Computed values

PBEsol+DMFT gives L12-ordered CoPt3 (biaxially strained by +3% in the (001) plane) a calculated electronic band gap of 0.00 eV.

SCAN predicts that NbPt2 [Fd-3m] (on the lattice of NbCo2) has a calculated electronic band gap of 0.00 eV.

HSE06 predicts that tetragonal Li2ZnAsS4 [I-42m] has a calculated electronic band gap of 0.00 eV.

r2SCANh gives NaCaLuH6 [P-6] (-1% biaxial strain in the (0001) plane) a calculated electronic band gap of 4.25 eV.

LAK gives GeSi5 [Imm2] (-0.75% uniaxial strain along [010]) a calculated electronic band gap of 1.06 eV.

MN12-SX gives tetragonal tantalum tetratelluride (TaTe4) [P4/mcc] a calculated electronic band gap of 0.00 eV. When it is measured, the band gap is 0 eV (metallic, no gap).

HSE06 gives Si2CGe [R3m] a calculated electronic band gap of 0.00 eV.

r2SCANh gives tetragonal PbSn4SeTe4 [I4mm] (biaxially strained by +1% in the (100) plane) a calculated electronic band gap of 0.49 eV.

r²SCAN gives tetragonal Sc4CuPd3 [P4/mmm] a calculated electronic band gap of 0.00 eV.

HSE12 predicts that Cu3SbTe4 [C2/m] has a calculated electronic band gap of 0.00 eV.

HSE06 gives orthorhombic ordered Mg0.25Hg0.75Se0.5Te0.5 [Cmm2] a calculated electronic band gap of 0.64 eV.

r2SCAN+rVV10+SOC gives rhombohedral ordered Cd0.75Hg0.25S0.5Se0.5 [R3m] (biaxially strained by +3% in the (10-10) plane) a calculated electronic band gap of 0.33 eV.